Al1 Cu1 V1 [#129], (001) surface plane, 8.4 Å film by SCAN+rVV10 -> calculated band gap 0.0 eV
Ga2 Te5 [#12] by HSE06+D3(BJ) -> calculated band gap 0.5 eV; vs measured: Ga2 Te5 (I4/m): smallest direct gap = 1.36 eV (film, optical absorption corrected for scattering)
Al5 Co4 Ti1 [#123], neutral Ti-on-Co antisite (Ti_Co) (site 2 of 2), 40-atom cell, from the pure elements by GGA-PBEsol -> energy of formation 2.0 eV
Sn1 Te4 Y4 [#12], (010) surface plane, 4.3 Å film by SCAN+rVV10 (remark: doubtful: it includes the strain energy of another functional's geometry) -> E_surf 0.8 J/m^2
Mo4 Nb2 W1 [#42], (100) surface plane, 4.7 Å film by HISS -> calculated band gap 0.0 eV
NbAsO5 [P4/n], (100) surface, 6.6 Å film by HSE -> calculated band gap 4.5 eV
Nb [P63/mmc], Mo substituting for Nb (16-fold site), 1 in 36 by GGA-PBEsol -> density of states within about 0.4 eV of the Fermi energy 0.828 states/eV per atom
Au2 Ca4 Ge1 [#166], (10-11) surface plane, 12.9 Å film by GGA-PBEsol -> work function φ 2.8 eV